Computed values

DFT-PBEsol run on Hf2V2GeSi (P4mm), neutral Hf vacancy (13-fold site), 24-atom cell finished: average nearest-neighbor outward relaxation at the defect site = -0.018 angstrom, maximum host-atom displacement = 0.087 angstrom
DFT (LDA) run on CoPdO2 delafossite(11-20), 5.6 Å thick film finished: surface energy γ = 2.0 J/m^2
revTPSS run on SnTiSe4 (P-3m1, trigonal), neutral titanium vacancy, calculated in a cell of 24 atoms finished: density of states within about 0.4 eV of the Fermi energy = 0.304 states/eV per atom
MS2 run on Al3PAsSb (P3m1, trigonal), substitutional silicon on the aluminum site (next to 3 As and 1 Sb), doped with 8.33% silicon (remark: doubtful) finished: net magnetic moment of the simulation cell (spin only) = 0.444 Bohr magnetons, maximum local spin moment = 0.062 Bohr magnetons
DFT (r2SCAN) run on IrZr2 (I4/mcm, tetragonal), neutral zirconium on the iridium site, calculated in a cell of 24 atoms finished: density of states within about 0.4 eV of the Fermi energy = 1.041 states/eV per atom
DFT (LDA) run on TaC (F-43m), (110) surface, 6.7 Å film finished: surface energy γ = 2.5 J/m^2 [measured: TaC (phase not stated): mean surface energy = 1.29 J/m² (1373 K)]
DFT-PBEsol run on ilmenite-type MgGeO3(0001) (R-3, rhombohedral), 4.6 Å thick film finished: EA = 1.7 eV
DFT-PBEsol run on WO3 (Pm-3m), neutral O vacancy, 32-atom cell (remark: doubtful: the moment doesn't fit the electron count, so bands are partly filled on this k-mesh) finished: net magnetic moment of the simulation cell (spin only) = 0.661 Bohr magnetons, maximum local spin moment = 0.060 Bohr magnetons
DFT-PBE run on In3Ga2P2As3 (R3m), (11-20) surface, 4.2 Å film finished: EA = 3.6 eV
PBEsol+D3(BJ) run on GeSiO4 (Cmmm), (100) surface, 9.2 Å film finished: ionization potential = 7.7 eV
DFT-PBE run on AlInO3(11-20) (R3c, rhombohedral), 5.2 Å thick film finished: calculated electronic band gap = 1.5 eV
DFT (LDA) run on face-centered cubic Sn(110), 8.4 Å thick film finished: density of states within about 0.2 eV of the Fermi energy = 0.644 states/eV per atom
DFT-PBEsol run on hexagonal Y2O3(11-20) (P-3m1, trigonal), 5.5 Å thick film finished: mean NN distance = 2.172 angstrom, separation of the film's two opposite outermost atomic planes = 3.890 angstrom, shortest interatomic distance = 2.082 angstrom
MACE-MPA-0 (machine-learned potential) run on ThGaSi (I-4m2) finished: V/N = 21 Å³ per atom
hybrid DFT (HSE06) run on wurtzite InN finished: calculated electronic band gap = 0.6 eV [measured: band gap = 0.68 eV (300 K, direct)]
PBE+D3(BJ) run on Sb2Se2Te (R3m, rhombohedral), 2D sheet, layer number N = 1 (remark: doubtful) finished: ionization potential = 4.9 eV
DFT-PBEsol run on MoZrN2 (P3m1, trigonal), neutral nitrogen vacancy, -0.5% biaxial strain in the (0001) plane of the ordered structure, 36-atom supercell finished: density of states within about 0.4 eV of the Fermi energy = 0.426 states/eV per atom
DFT (r2SCAN) run on WMo (C2/m) finished: unit-cell parameter a = 9.992 angstrom, b lattice parameter = 3.160 angstrom, lattice parameter c = 8.940 angstrom
DFT-PBE run on Cd3Zn3S4Se2 (P3m1), As substituting for S (site 1 of 4), 1 in 12 finished: substitutional energy = 2.3 eV
DFT (LDA) run on SnHfS2Se2, substitutional chlorine on the sulfur site in a sheet, doped with 25% chlorine finished: density of states within about 0.4 eV of the Fermi energy = 0.185 states/eV per atom
PET-MAD-S 1.6 (machine-learned potential) run on InTlS2-II (R-3m, rhombohedral) finished: V/N = 24 Å³ per atom [measured: volume = 23.39 Å³/atom (diffraction)]
PET-MAD-S 1.6+D3(BJ) (machine-learned potential) run on GaInP2(11-20) (P3m1, trigonal), 4.0 Å thick film finished: surface energy γ = 0.7 J/m^2
DFT (r2SCAN) run on rock-salt HfN (Fm-3m, cubic) finished: density of states within about 0.4 eV of the Fermi energy = 0.295 states/eV per atom
DFT-PBEsol run on MoC, (11-20) film, about 7 Å thick, with P for the outermost C finished: workfunction = 4.6 eV
SevenNet-l3i5 (machine-learned potential) run on MoWSi4(010) (Cmmm, orthorhombic), 15.6 Å thick film finished: surface energy γ = 1.7 J/m^2
r2SCAN+rVV10 run on GeBiSbTe4 (R3m, rhombohedral), 2D sheet, layer number N = 1 (remark: doubtful) finished: ionization potential = 5.4 eV
revPBE run on InSc4N5(110) (I4/mmm, tetragonal), 9.1 Å thick film (remark: doubtful: it includes the strain energy of another functional's geometry) finished: surface energy γ = 1.0 J/m^2
DFT-PBEsol run on Zr3ScB2C4 (Amm2) finished: ΔEf = -0.7 eV atom⁻¹
HSE06@PBE run on PbMgO2 (P4mm, tetragonal), 2D sheet, layer number N = 1 (remark: doubtful) finished: ionization potential = 5.3 eV
DFT (r2SCAN) run on Pd6GeSi2(10-10) (P-62m, hexagonal), 11.3 Å thick film finished: mean NN distance = 2.408 angstrom, separation of the film's two opposite outermost atomic planes = 9.737 angstrom, shortest interatomic distance = 2.343 angstrom
AM05 run on NiAs-type CrSb (P63/mmc) (remark: doubtful) finished: average electron speed at the Fermi level = 4.467 10⁵ m/s
DFT-PBE run on Si3GeO8 (P3, trigonal) (remark: doubtful: the cell and its end members may not have kept one structure) finished: enthalpy of mixing ΔH_mix from the P6322 end members SiO2 and GeO2 = 6.434 meV atom⁻¹